First-principles data

formula	symmetry	method	V/N [Å^3/atom]	experiment
C10H7ClN2O2	P21	r2SCAN+rVV10	10.1	volume 10.80 Å³/atom (296 K, diffraction)
TlMnNbTe3	P21/m	r2SCAN+rVV10	28.1	-
SrMgAu2Si	I-4m2	r2SCAN	21.6	-
Mn5Ga3	Cmmm	r2SCAN	14.2	-
Li2CeFeH8	P2/m	r2SCAN	8.6	-
Sc2MgPd2	Immm	r2SCAN	19.0	-
ScPt3In2	Cmmm	r2SCAN	17.6	-
C5H3CuIN3S	P21/c	r2SCAN+rVV10	14.7	volume 15.58 Å³/atom (293 K, diffraction)
CaRh3As2	C2/m	r2SCAN	16.8	-
AuSn	Pnma	r2SCAN	22.0	AuSn (P63/mmc): volume 22.35 Å³/atom (diffraction)
Tl2BiSbTe4	P2/m	r2SCAN+rVV10	34.0	-
HfTiAg4	P4/mmm	r2SCAN	17.7	-
BaNi2Ga3	Cmcm	r2SCAN	17.7	-
RbCoVF6	C2/c	r2SCAN+U	15.5	-
K2SbCl5	P21/c	r2SCAN+rVV10	27.9	-
Y6Co2Zn	Immm	r2SCAN	24.9	-